Computed values

* cubic Laves phase NbCo₂: r2SCAN+SOC electronic DOS in a window of about ±0.2 eV centered on the Fermi energy 1.474 states/eV per atom
* Nb₂Al₃ (Fdd2, no. 43): r2SCAN meta-GGA electronic DOS in a window of about ±0.2 eV centered on the Fermi energy 0.550 states/eV per atom
* Mo₂SSeTe₂ (Pm, no. 6): rSCAN electronic DOS in a window of about ±0.2 eV centered on the Fermi energy 0.223 states/eV per atom
* Sc₂Co₃Ir (R3̄m, no. 166): WC electronic DOS in a window of about ±0.2 eV centered on the Fermi energy 1.109 states/eV per atom
* ScHfTi₂N₄ (P2/m, no. 10): MS2 electronic DOS in a window of about ±0.2 eV centered on the Fermi energy 0.349 states/eV per atom
* Ta₅Nb (Cmmm, no. 65): HSE06 hybrid DFT electronic DOS in a window of about ±0.2 eV centered on the Fermi energy 1.044 states/eV per atom, isotropic shear modulus μ (Hill approximation) 59.30 GPa, VRH Young's modulus 161.9 GPa, polycrystalline Poisson's ratio ν (Hill average) 0.365, polycrystalline longitudinal sound velocity 4.278 km/s, polycrystalline transverse sound velocity 1.970 km/s
* SnPbGe2 (Pmc21), -1.6% biaxial strain in the (001) plane: AM05+SOC electronic DOS in a window of about ±0.2 eV centered on the Fermi energy 0.100 states/eV per atom
* SrTiSb (I4/mmm), +1% biaxial strain in the (110) plane: DFT-LDA electronic DOS in a window of about ±0.2 eV centered on the Fermi energy 1.168 states/eV per atom
* PdNiIn₂ (P4/mmm, no. 123): HSE06 hybrid DFT electronic DOS in a window of about ±0.2 eV centered on the Fermi energy 0.295 states/eV per atom, Fermi velocity averaged over the Fermi surface 10.11 10⁵ m/s
* SrMo2Si2C (P4/mmm), +1.2% shear strain between [100] and [001]: vdW-DF3-opt1 electronic DOS in a window of about ±0.2 eV centered on the Fermi energy 0.484 states/eV per atom
* AgSn₂Sb (R3m, no. 160): DFT (PBEsol) electronic DOS in a window of about ±0.2 eV centered on the Fermi energy 0.490 states/eV per atom, Fermi velocity averaged over the Fermi surface 8.548 10⁵ m/s, isotropic shear modulus μ (Hill approximation) 11.30 GPa, VRH Young's modulus 31.88 GPa, stiffness matrix element C11 68.84 GPa, stiffness matrix element C12 49.76 GPa
* TiNbAu (P4/nmm, no. 129): r2SCAN+SOC electronic DOS in a window of about ±0.2 eV centered on the Fermi energy 0.867 states/eV per atom
* HfTe2 (P-3m1), at 1 GPa: DFT-LDA electronic DOS in a window of about ±0.2 eV centered on the Fermi energy 0.319 states/eV per atom, Fermi velocity averaged over the Fermi surface 5.875 10⁵ m/s
* V5Al (Cmmm), at 10 GPa: rMS-RPBEl electronic DOS in a window of about ±0.2 eV centered on the Fermi energy 0.983 states/eV per atom
* Zn₂SeTe (R3̄m, no. 166): LAK electronic DOS in a window of about ±0.2 eV centered on the Fermi energy 0.244 states/eV per atom, Fermi velocity averaged over the Fermi surface 6.017 10⁵ m/s
* hcp iridium (P6₃/mmc, no. 194): HSEsol electronic DOS in a window of about ±0.2 eV centered on the Fermi energy 0.917 states/eV per atom
* ZrNb₂Se₄Te₂ (P3m1, no. 156): optB88-vdW electronic DOS in a window of about ±0.2 eV centered on the Fermi energy 0.639 states/eV per atom
* Ta₄TiC₂N₃ (P3m1, no. 156): HSE06 hybrid DFT electronic DOS in a window of about ±0.2 eV centered on the Fermi energy 0.307 states/eV per atom, spin polarization around the Fermi energy 29.08 %, largest on-site spin moment 0.421 Bohr magnetons
* SrCu2Ga (R-3m): SCAN electronic DOS in a window of about ±0.2 eV centered on the Fermi energy 0.430 states/eV per atom, Fermi velocity averaged over the Fermi surface 6.829 10⁵ m/s
* ZnLaYAl (F4̄3m, no. 216): AM05 electronic DOS in a window of about ±0.2 eV centered on the Fermi energy 0.853 states/eV per atom, Fermi velocity averaged over the Fermi surface 2.802 10⁵ m/s
* Cu3Au-type MnNi₃, +2% axial strain in the [110] direction: DFT (PBEsol) electronic DOS in a window of about ±0.2 eV centered on the Fermi energy 1.131 states/eV per atom, Fermi velocity averaged over the Fermi surface 2.379 10⁵ m/s, spin polarization around the Fermi energy 13.07 %, largest on-site spin moment 3.076 Bohr magnetons, strain energy Es 3.446 meV atom⁻¹, axial stress under uniaxial loading (tensile positive) 5.016 GPa; vs experiment: unstrained MnNi3 (Pm-3m): ordered moment = 3.5 μB (for Mn, roughly)
* LiAgZn2 (Fm-3m): revTPSS electronic DOS in a window of about ±0.2 eV centered on the Fermi energy 0.251 states/eV per atom, Fermi velocity averaged over the Fermi surface 12.65 10⁵ m/s
* Y2Ir2In (Immm), +3% biaxial strain in the (100) plane, other dimensions held: SCAN electronic DOS in a window of about ±0.2 eV centered on the Fermi energy 0.711 states/eV per atom
* MoIr (Cmmm, no. 65): HSE12s (remark: doubtful: it relaxed to a cell whose proportions differ from the given one's by over 8%) electronic DOS in a window of about ±0.2 eV centered on the Fermi energy 0.576 states/eV per atom, Fermi velocity averaged over the Fermi surface 4.916 10⁵ m/s